rock-salt ScN (space group Fm-3m) / LDA / B$_0$: 219 GPa; vs experiment: bulk modulus 221 GPa (powder, synchrotron XRD in a diamond anvil cell to 53.9 GPa)
fluorite-type PtIn$_2$ / PBEsol / B$_0$: 109 GPa
calcite-type MnCO₃ / r²SCAN / B$_0$: 112 GPa; vs experiment: bulk modulus 114 GPa (rhodochrosite)
tungsten titanium carbide WTiC (space group Pna2$_1$) / PET-OMat-S (machine-learned potential) / B$_0$: 245 GPa
zirconium tungsten carbide Zr$_2$WC$_3$ (space group I4/mmm) / MACE-MPA-0 (machine-learned potential) / B$_0$: 316 GPa
niobium vanadium silicide Nb$_4$VSi (space group P4/mcc) / MACE-MPA-0 (machine-learned potential) / B$_0$: 152 GPa
Li$_4$GeCS$_6$ (space group Cm) / PET-MAD-S 1.6 (machine-learned potential) / B$_0$: 28 GPa
Cu4SbAs (space group P4mm) / PET-OMAD-S (machine-learned potential) / B$_0$: 108 GPa
Cd2Zn2Se3Te (space group Pmm2) / Stillinger-Weber (force field) / B$_0$: 60 GPa
LuY2N3 (space group P-3m1) / PBEsol / B$_0$: 178 GPa
gold iodide AuI (space group P4$_2$/ncm) / LDA / B$_0$: 24 GPa; vs experiment: bulk modulus 18.1 GPa (295 K, synchrotron powder XRD in a diamond-anvil cell to 3.3 GPa)
titanium tungsten oxide TiWO$_5$ (space group Pmc2$_1$) / PET-OMat-S (machine-learned potential) / B$_0$: 20 GPa